Calculated properties

6H-zinc sulfide, (10-10) face, 11.1 Å thin film by DFT-PBE -> ionization energy 5.15 eV; vs lab value: ZnS (phase not stated): ionisation energy = 7.6 eV
chromatite (calcium chromate), neutral V_O, supercell of 36 atoms by DFT-PBE (remark: doubtful) -> largest spin moment on one atom 1.159 μB
SnCuO2 (space group P4mm), sheet, 4 layers by DFT (LDA) -> cleavage energy 0.25 J/m2
B2 AuMg (space group #221), (110) face, 9.2 Å thin film by DFT (LDA) -> density of states within about 0.2 eV of the Fermi level 0.316 states/eV per atom
Ga2AlN3 (space group Cmc21), neutral Ga-on-Al antisite, 24-atom cell, from the pure elements by DFT-PBE (remark: doubtful: it includes the strain energy of another functional's geometry) -> formation energy 1.99 eV
eta2-AlCu (space group #12), (100) face, 13.7 Å thin film by DFT-PBEsol -> surface energy 1.57 J/m2
hexagonal close-packed palladium by DFT-r2SCAN (remark: doubtful) -> density of states within about 0.4 eV of the Fermi level 1.621 states/eV per atom
TiMoC2 (space group #166), neutral Ti_Mo, supercell of 28 atoms by DFT-r2SCAN -> mean outward shift of the defect site's first shell of neighbours -0.018 Å, largest shift of a host atom 0.021 Å
ordered In0.5GaAl0.5O3 (space group #146) by SevenNet-0 (machine-learned potential) -> volume 10.4 Å³/atom
AlIr (space group R-3m), (11-20) surface, 7.0 Å film by DFT-PBE (remark: doubtful: it includes the strain energy of another functional's geometry) -> surface energy 2.04 J/m2
B2 FeTi, neutral V_Fe, supercell of 32 atoms by DFT-PBE -> density of states within about 0.4 eV of the Fermi level 0.407 states/eV per atom
barium disilicide (space group #212) by DFT-PBE -> longitudinal speed of sound in a polycrystal 4.820 km/s, transverse speed of sound in a polycrystal 2.827 km/s, elastic Debye temperature 316.5 K; vs lab value: BaSi2 (Pnma): longitudinal speed of sound = 4.1 km/s (measured sound velocity), Debye temperature = 260 K
Ti9Se2 (space group #55), (010) face, 23.0 Å thin film by DFT (LDA) -> calculated band gap 0.00 eV
MnP-type platinum silicide, (001) face, 6.0 Å thin film by DFT (LDA) -> work function 4.91 eV; vs lab value: PtSi (Pnma): work function = 4.97 eV
WGeSi (space group #65) by DFT-PBE -> lattice constant a 4.654 Å, lattice constant b 8.076 Å, lattice constant c 4.649 Å, density 10.81 g/cm³, mean distance to the nearest neighbour 2.651 Å, shortest distance between two atoms 2.605 Å
copper aluminate (space group #227) by SevenNet-0 (machine-learned potential) -> volume 9.7 Å³/atom; vs lab value: volume = 9.40 Å³/atom (diffraction)
Cu3Al2, (001)-oriented film, ~8 Å slab cut parallel to {210} of the cubic parent structure, with Sn occupying the outermost Al sites by DFT-r2SCAN -> work function 4.44 eV
ordered Ge0.5Si0.5O2 (space group #65), (010) face, 12.2 Å thin film by DFT (LDA) -> electron affinity 5.86 eV
1T-hafnium diselenide (space group #164) by PET-OMat-S+D3(BJ) (machine-learned potential) -> elastic constant C44 16.81 GPa, Poisson's ratio (Hill average) 0.209
SnPt2S2Se4 (space group C2), sheet, 1 layer by DFT-r2SCAN -> ionization energy 6.27 eV
MoSeTe (space group #186) by optB86b-vdW -> mean electron effective mass 0.50 m_e
V6OsGe (space group Pm-3) by DFT-PBE -> density of states within about 0.4 eV of the Fermi level 0.909 states/eV per atom
ordered Ge0.5Si2Sn0.5C2 (space group #156), neutral V_C (site 3 of 4), 30-atom host supercell, chemical potentials taken from the elemental phases by PET-OMat-S (machine-learned potential) -> formation energy 3.30 eV
Ba7Ga4As9 (space group Pmmn), neutral Ba interstitial, 40-atom cell by DFT-PBEsol -> largest shift of a host atom 0.913 Å
In2AlSb3 (space group I-4m2), (100) surface, 4.6 Å film by PBEsol+D3(BJ) -> ionization energy 4.71 eV
SnPtS4 (space group C2/m), sheet, 4 layers by DFT (LDA) -> ionization energy 6.13 eV
In4AlB3Sb4As4 (space group #44) by PET-OMat-S (machine-learned potential) -> shear modulus (Hill average) 21.22 GPa, Young's modulus (Hill average) 56.57 GPa, highest zone-centre vibration of the computed cell 530.1 cm⁻¹
niobium pentoxide (space group #55) by DFT-PBEsol -> formation energy -2.69 eV/atom; vs lab value: Nb2O5 (α, P2/m): formation enthalpy = -1902 kJ/mol (298 K)
CoPtNi (space group P3m1), (11-20) surface, 5.2 Å film by DFT-PBEsol -> work function 4.85 eV
GST124, neutral V_Te (next to 6 Sb) in a sheet, supercell of 28 atoms by DFT-r2SCAN (remark: doubtful) -> work function 4.40 eV
ordered Rb0.5Li0.5F (space group #15), (001) face, 3.9 Å thin film by DFT-PBEsol -> mean distance to the nearest neighbour 1.993 Å, distance between the film's outermost nuclei 2.641 Å, shortest distance between two atoms 1.760 Å
NaCrSe2 (space group #166), Mg_Cr, doped with 14.3% magnesium by r²SCAN+rVV10 (remark: doubtful: the moment doesn't fit the electron count, so bands are partly filled on this k-mesh) -> net spin moment of the cell 17.25 μB, largest spin moment on one atom 2.934 μB